Within r²SCAN, CuAu-ordered CuInS₂ (remark: without LO-TO splitting) is found to have an ω_max(Γ) of 306 1/cm. When CuInS2 (I-42d) is measured, the highest zone-centre phonon is 328 cm⁻¹ (infrared spectroscopy).

orthorhombic ZnGeN₂ (uniaxial strain ε = +2% along [100]) was studied in PBEsol (remark: without LO-TO splitting), where its ω_max(Γ) equals 754 1/cm. When unstrained ZnGeN2 (Pna21) is measured, the highest zone-centre phonon is 785.9 cm⁻¹ (single crystal, polarized micro-Raman).